[HISS] CoPd4RuSi3 (Amm2): calculated band gap = 0.0 eV
[DFT (PBEsol)] ReS3Se3Ta2 (Cm) (remark: doubtful: it includes the strain energy of another functional's geometry): formation energy = -0.9 eV/atom
[PET-MAD-S 1.6 (machine-learned potential)] Cl6CsTc (R-3m): elastic constant C11 = 21.89 GPa, elastic constant C12 = 12.65 GPa, elastic constant C13 = 7.01 GPa, elastic constant C33 = 28.40 GPa, elastic constant C44 = -0.25 GPa
[DFT (r2SCAN)] Al2OTi6 (P-3m1), under 6 GPa: volume = 14 Å³/atom
[SevenNet-l3i5 (machine-learned potential)] Zr4Ti4CdAg3 (I4mm) (remark: without LO-TO splitting): highest zone-center phonon frequency = 213 cm-1
[hybrid DFT (HSE06)] Mg3S2Se4Zn3 (P3m1), under 4 GPa: calculated band gap = 3.1 eV
[HSE06+D3] C2N2Te2 (P212121), under 1 GPa: longest distance from C to its first shell of neighbours = 1.160 Å, change in volume = -8.682 %
[DFT (r2SCAN)] BiCsSe2 (R-3m): shear modulus (Hill average) = 19.35 GPa, Young's modulus (Hill average) = 48.90 GPa, elastic constant C11 = 60.73 GPa, elastic constant C12 = 16.42 GPa, elastic constant C13 = 23.46 GPa
[TM] CrN5Nb3Zr (R3m): net magnetic moment = 0.2 μB/atom
[hybrid DFT (HSE06)] NaSe2Yb (P63/mmc): volume = 25 Å³/atom; vs lab value: NaSe2Yb (R-3m): volume 24.67 Å³/atom (298 K, diffraction)
[r²SCAN+rVV10] CuNi2Sn4 (R-3m): formation energy = -0.2 eV/atom
[HSEsol] cobalt phosphoselenide (P21/c), under 3 GPa: calculated smallest direct gap = 1.492 eV
[SevenNet-l3i5 (machine-learned potential)] Cl3HgK (Pm-3m): longitudinal speed of sound in a polycrystal = 3.249 km/s, transverse speed of sound in a polycrystal = 1.568 km/s, elastic Debye temperature = 168.0 K
[hybrid DFT (HSE06)] CoHf5Os4 (P4/mmm), +1.5% biaxial strain parallel to (001): calculated band gap = 0.0 eV
[MS-B86bl] cadmium silicon diarsenide (Cm): density of states within about 0.4 eV of the Fermi level = 0.261 states/eV per atom
[hybrid DFT (HSE06)] Cr5Mo6Nb (Immm): density of states within about 0.4 eV of the Fermi level = 0.415 states/eV per atom
[r²SCAN+D3(BJ)] C8H26Al2N4 (P-1), +2% biaxial strain parallel to (001): volume = 8 Å³/atom
[r²SCAN+rVV10] GeS3Sn (P-31m): density of states within about 0.2 eV of the Fermi level = 0.427 states/eV per atom
[DFT (r2SCAN)] Sr2AlNbO6 (Fm-3m), +1.5% biaxial strain in the (001) plane: mean electron effective mass = 0.98 m_e
[MVS] Al5As7Ga3P (R3m), under 3 GPa: hole mass (harmonic mean over directions) = 0.353 m_e
[PET-OMAD-S+D3(BJ) (machine-learned potential)] Ga4In2S3Se2Te (Cm), [010], [001] shear strain component = +4.5%: energy relative to the unstrained cell = 1.305 meV/atom, shear stress = 0.385 GPa
[DFT (r2SCAN)] BaCaCdP2 (Cmc21), cell parameters taken from BaCaZnP2: calculated band gap = 1.2 eV
[DFT (r2SCAN)] BiLaRb2Te4 (P2/m), under 1 GPa: lattice constant a = 8.025 Å, lattice constant b = 4.628 Å, lattice constant c = 8.824 Å, density = 5.472 g/cm³, mean distance to the nearest neighbour = 3.291 Å, mean distance from the Te site to its 3 nearest neighbours = 3.198 Å
[HSE06+D3(BJ)] C2H4N4 (P21/c), under 0.5 GPa: mean electron effective mass = 1.01 m_e